Simulation summary

r²SCAN gives V2MoIr9 (P4/mmm) an elastic modulus C33 of 594.7 GPa, an elastic modulus C44 of 275.0 GPa, a Poisson's ratio (Hill) of 0.229, a longitudinal sound velocity vl (polycrystalline) of 5.902 km s⁻¹, a S-wave velocity of the polycrystalline material of 3.501 km s⁻¹ and an elastic-constant Debye temperature TD of 478.6 K.
PET-OMat-S (machine-learned potential) predicts that V2PdLi (P4/mmm) (remark: without LO-TO splitting) has an ω_max(Γ) of 477 1/cm.
PBEsol predicts that HfTiGe (P4/nmm) has a theoretical E_gap of 0.00 eV.
LDA predicts that potassium lead tantalum oxide (KPbTa₂O₆) (Fm3̄m, cubic) has a DOS near EF (about ±0.2 eV) of 0.238 states/eV per atom.
LAK predicts that nickel antimonide (Ni₃Sb) (P6₃/mmc, hexagonal) (at a pressure of 10 GPa) has a DOS near EF (about ±0.2 eV) of 0.686 states/eV per atom.
B3LYP gives In₂AuAsS₂ (I4̄m2, tetragonal) a theoretical E_gap of 0.26 eV.
HSEsol predicts that CsKCu2C4 (P4/mmm) (+1.5% biaxial strain in the (001) plane) has a theoretical E_gap of 3.04 eV.
PET-OMAD-S (machine-learned potential) gives the Hf-W-Ag compound HfWAg (P4/nmm, tetragonal) (remark: without LO-TO splitting) an ω_max(Γ) of 208 1/cm.
r²SCAN predicts that TiSiGe (Amm2, orthorhombic) (-1.5% (010) biaxial strain) has a unit cell dimension a of 3.560 angstrom, a cell parameter along the b axis of 3.623 angstrom, a c of 13.78 angstrom, a ρ_calc of 5.553 g/cc, an average distance from each atom to its closest neighbor of 2.530 angstrom and a shortest Ge nearest-neighbour distance of 2.440 angstrom.
PBEsol predicts that Sr2MgCd3 (Cm) (remark: doubtful: two programs disagree under PBEsol) has a mean atomic volume of 28.5 Å3/atom.
HSE06 predicts that gadolinium scandium zinc nitride (GdSc₂ZnN) (P4/mmm, tetragonal) (at a pressure of 2.5 GPa) has a theoretical E_gap of 0.00 eV.
HSE06+D3 predicts that C3H9ClSn (P21/m) has a ρ_calc of 1.951 g/cc, an average distance from each atom to its closest neighbor of 1.257 angstrom, a unit cell dimension a of 6.245 angstrom, a cell parameter along the b axis of 7.870 angstrom, a c of 6.902 angstrom and a lattice parameter β (conventional cell) of 90.57 deg.
PBEsol predicts that the Ta-Ti-Nb compound Ta₂TiNb₁₂ (I4/m, tetragonal) (uniaxially strained by -2.25% along [001]) has a mean atomic volume of 17.3 Å3/atom.
r²SCAN gives potassium barium arsenide (KBaAs) (F4̄3m, cubic) a VRH shear modulus G of 11.64 GPa, a Young's modulus (Voigt–Reuss–Hill average) of 30.06 GPa, an elastic modulus C11 of 44.98 GPa, an elastic modulus C12 of 13.59 GPa and an elastic modulus C44 of 9.51 GPa.
HSE03 predicts that Co3Ru2Cu2 (C2/m) has a total magnetic moment per atom of 1.09 μ_B/atom.
LAK predicts that Nb₄HfSe₇Te₃ (P3m1, trigonal) (remark: doubtful: it includes the strain energy of another functional's geometry) has a formation energy per atom of -0.82 eV per atom.
mBEEF predicts that Au₂ClF₃ (P1̄, triclinic) (remark: doubtful: it includes the strain energy of another functional's geometry) has a relative energy vs. the C2 ordering with 50% heteroatomic pairs of -58.28 meV per atom.
In the lab, unstrained C14H18Au2Cl4N2 (C2/m) shows a volume of 11.88 Å³/atom (298 K, diffraction). rVV10 predicts that C₁₄H₁₈Au₂Cl₄N₂ (C2/m, monoclinic) (+1.5% (001) biaxial strain) has a mean atomic volume of 11.3 Å3/atom.
SevenNet-l3i5 (machine-learned potential) predicts that titanium silver selenide (Ti₆AgSe₈) (R3̄, rhombohedral) has an elastic modulus C44 of 12.50 GPa, a Poisson's ratio (Hill) of 0.365, a longitudinal sound velocity vl (polycrystalline) of 3.408 km s⁻¹, a S-wave velocity of the polycrystalline material of 1.571 km s⁻¹ and an elastic-constant Debye temperature TD of 185.3 K.
Experiment gives unstrained PdSe2 (layered pentagonal, Pbca) a band gap of 0.5 eV (optical transmission and reflection). HSE12s predicts that 1T-PdSe2 (P-3m1) (+2.4% uniaxial strain along [0001], other dimensions held) has a theoretical E_gap of 0.00 eV.
MS1 gives C₁₄H₈O₂ (P2₁/c, monoclinic) (at a pressure of 0.5 GPa) (remark: doubtful) a harmonic mean of the directional hole effective masses of 2.526 mₑ.
HSE06 gives PbBePSb (Cc, monoclinic) (cell parameters taken from BeSnPSb) a DOS near EF (about ±0.2 eV) of 0.038 states/eV per atom.
When LiNbO3 (hexagonal, R3c) is measured, the formation enthalpy is -1365.2 kJ/mol (298 K). SCAN+rVV10 gives ilmenite-type LiNbO3 (R-3) a formation energy per atom of -2.88 eV per atom.
MACE-MPA-0 (machine-learned potential) gives iridium nickel gallium carbide (Ir₂Ni₄Ga₂C) (P4/mmm, tetragonal) a minimum optical phonon frequency ω_min at the Γ point (imaginary modes negative) of -33.69 1/cm.
r2SCAN+rVV10 gives the Co-Ni compound Co₅Ni (Cmmm, orthorhombic) (uniaxially strained by +0.8% along [100]) a mean atomic volume of 10.7 Å3/atom.
HSE06 predicts that VMoPt14 (Imm2) has a DOS near EF (about ±0.4 eV) of 0.918 states/eV per atom.
r2SCAN+rVV10 gives barium lithium phosphide (BaLi₄P₂) (R3̄m, rhombohedral) a mean atomic volume of 19.1 Å3/atom.
LDA gives zirconium diselenide (R3̄m, rhombohedral) a VRH shear modulus G of 12.81 GPa, a Young's modulus (Voigt–Reuss–Hill average) of 34.27 GPa, an elastic modulus C11 of 112.5 GPa, an elastic modulus C12 of 23.64 GPa and an elastic modulus C13 of 11.93 GPa.
CAM-B3LYP+SOC predicts that cadmium lead zinc selenide (CdPb₃Zn₄Se₈) (P3m1, trigonal) (cell parameters taken from CdHg₃Zn₄Se₈) has a theoretical E_gap of 3.15 eV.
MGGAC gives LaSb2O4Cl (P4/mmm) an average electron effective mass of 0.31 mₑ.
PBEsol predicts that strontium calcium platinum antimonide (SrCaPt₄Sb₄) (P4mm, tetragonal) (+4.5% (001) biaxial strain) has a direction-averaged in-plane stress σip (positive for tension) of 3.415 GPa.
PBEsol gives Sc₂AgAsSe₂ (I4̄m2, tetragonal) (cell parameters taken from AgIn₂AsSe₂) a K0 of 50 GPa.